Calculated properties

Experiment gives FePd3 (Pm-3m) an ordered moment of 2.73 μB (ordered AuCu3 type, for Fe). GGA-PBEsol predicts that L12 FePd3 [Pm-3m] has a density of electronic states g(E) within roughly 0.2 eV on either side of the Fermi level of 0.870 states/eV per atom, an average Fermi velocity of 3.066 10⁵ m/s, a spin polarisation in the vicinity of the Fermi level of -45.14 % and a maximum site-projected spin moment of 3.336 μ_B. In experiments on ZnS (P63mc), a = 3.85, c = 6.29 Å (wurtzite) and the density is 4.09 g/cm³ (wurtzite 2H, X-ray density). GGA-PBE predicts that wurtzite ZnS [P6₃mc, #186] has a unit-cell edge length a of 3.846 Å, a unit cell dimension c of 6.307 Å, a crystallographic density D_x of 4.005 g/cm3 and a nearest-neighbor distance averaged over all atoms of 2.357 Å. HSE06@PBE predicts that SnWO5 [I4mm] has a calculated VBM–CBM gap of 4.0 eV. r²SCAN+SOC predicts that Al4NbRu5 [P4/m] (+4.5% shear strain between [110] and [001]) has a density of electronic states g(E) within roughly 0.2 eV on either side of the Fermi level of 0.512 states/eV per atom.